DFT results

PET-OMat-S (machine-learned potential) gives ordered YSc₀.₅In₀.₅N₂ (#25) a B0 of 163 GPa.
AM05 gives MgVSbO₆ (#8) (remark: doubtful: it includes the strain energy of another functional's geometry) an E_form of -1.93 eV atom⁻¹.
DFT-LDA predicts that wurtzite SiC has a Debye temperature from elastic wave velocities of 1175 K. In experiments on SiC (3C, F-43m), the Debye temperature is 1200 K (300 K).
PET-OMat-S (machine-learned potential) predicts that Sc3As2S (P63/mmc) has an E_form of -1.53 eV atom⁻¹.
DD-r²SCANH gives the mercury iodide HgI (#139) a computed smallest valence-to-conduction band gap at the same k-point of 2.885 eV.
DFT (r2SCAN) gives antiperovskite La₃InN a computed VBM–CBM gap of 0.00 eV.
DFT (r2SCAN) predicts that Hf₈NiCu₃ intermetallic (#123) has an atomic volume of 18.2 Å³ per atom.
DFT (r2SCAN) gives In₂AlAs₂Sb (#164) an a-axis lattice constant of 3.944 Å, a unit-cell edge length c of 10.25 Å, a ρ_calc of 6.351 g/cc, a mean nearest-neighbour (NN) spacing of 2.791 Å, a smallest first-neighbour distance of aluminum of 2.680 Å and a longest Al bond length in the first coordination shell of 2.680 Å.
DFT (PBEsol) predicts that MoSbF₆ (#148) has an electron effective mass of 0.80 m₀.
hybrid DFT (HSE06) gives a sheet of Sn4Se3Te (remark: doubtful) an electron effective mass of 0.16 m₀.
DFT (r2SCAN) gives the molybdenum arsenide MoAs₂ (#12) (biaxially strained by +2% in the (010) plane, cell otherwise fixed) a mean nearest-neighbour (NN) spacing of 2.581 Å, a smallest first-neighbour distance of molybdenum of 2.606 Å and a longest Mo bond length in the first coordination shell of 3.327 Å.
DFT (PBEsol) gives SbNiCl₆ (#148) (at p = 3 GPa) a magnetization M of 0.15 μB per atom.
DFT (r2SCAN) gives CeNi₂Al₃ intermetallic (#191) an average DOS within approximately ±0.2 eV of the Fermi level of 0.820 states/eV per atom.
hybrid DFT (HSE06) predicts that γ-Mg₂GeO₄ has a computed VBM–CBM gap of 5.28 eV. Experimentally, Mg2GeO4 (spinel, Fd-3m) has an optical gap of 5.1 eV (film, spectroscopic ellipsometry).
DFT (PBEsol) gives BaLuTe₂Br (#123) a hole effective mass (harmonic mean over directions) of 0.339 m₀, a VRH shear modulus G of 20.54 GPa, an isotropic Young's modulus in the Voigt–Reuss–Hill (VRH) scheme of 52.78 GPa, a second-order elastic constant C11 of 87.26 GPa and a second-order elastic constant C12 of 21.25 GPa.
DFT-LDA predicts that the tantalum titanium carbide TaTi₂C₂ (#194) (remark: doubtful: it includes the strain energy of another functional's geometry) has an E_form of -0.70 eV atom⁻¹.
PET-OMAD-S (machine-learned potential) gives HfAu₄ intermetallic (#87) an E_form of -0.45 eV atom⁻¹.
DFT (r2SCAN) predicts that RuCl₂F₆ (#148) (remark: doubtful: the average over energy may be far from the value at the Fermi level itself, and can even change the other way) has an average DOS within approximately ±0.2 eV of the Fermi level of 0.636 states/eV per atom.
LDA (VWN) gives Co4Pt5In (P4/mmm) an average DOS within approximately ±0.2 eV of the Fermi level of 1.139 states/eV per atom, a spin polarization near the Fermi level of -61.07 % and a maximum site-projected spin moment of 1.854 Bohr magnetons.
rev-vdW-DF2 gives the barium aluminum germanide BaAlGe (#187) an atomic volume of 28.6 Å³ per atom.
DFT (r2SCAN) gives Sc4RhAu2Ga (R-3m) an average DOS within approximately ±0.2 eV of the Fermi level of 0.600 states/eV per atom, a VRH shear modulus G of 38.50 GPa, an isotropic Young's modulus in the Voigt–Reuss–Hill (VRH) scheme of 103.8 GPa, a second-order elastic constant C11 of 169.0 GPa, a second-order elastic constant C12 of 95.17 GPa and a second-order elastic constant C13 of 74.44 GPa.
DFT (PBEsol) gives the molybdenum phosphide MoP₂ (#36) (at p = 9 GPa) a computed VBM–CBM gap of 0.00 eV. Experiment gives MoP2 (orthorhombic Cmc21) at ambient pressure a band gap of 0 eV (metallic, no gap).
BLYP gives the niobium lithium aluminum carbide Nb₄LiAlC₂ (#187) (remark: doubtful: it includes the strain energy of another functional's geometry) an E_form of -0.37 eV atom⁻¹.
BEEF-vdW predicts that WIr₂Co intermetallic (#38) has an atomic volume of 14.0 Å³ per atom.
HSE03 predicts that Rh₆NiPt intermetallic (#65) has a magnetization M of 0.41 μB per atom.
DFT-LDA gives ordered Hg₀.₇₅Zn₀.₂₅Se₀.₅Te₀.₅ (#160) an E_form of -0.18 eV atom⁻¹.
PET-OMAD-S (machine-learned potential) gives ordered chalcopyrite ZnSnP₂ (biaxially strained by +1% in the (110) plane) an atomic volume of 22.6 Å³ per atom.
mBJ predicts that C₄Si (#160) (+1.2% axial strain in the [0001] direction) has a computed VBM–CBM gap of 2.26 eV.
PET-OMat-S (machine-learned potential) predicts that MgHg5S2Te4 (P3m1) has a softest optical mode frequency at q = 0 (negative if unstable) of 13.99 cm-1.
WC predicts that ordered Mg₀.₅Cd₀.₅Te₀.₂₅Se₀.₇₅ (#6) has an electron effective mass of 0.12 m₀.
PBEsol+SOC gives VRh3 (Pm-3m) (-1.6% biaxial strain in the (001) plane) a computed VBM–CBM gap of 0.00 eV.
DFT (PBEsol) gives Tl₃CdBi intermetallic (#11) (remark: without LO-TO splitting) a top zone-centre optical mode of 91 cm-1.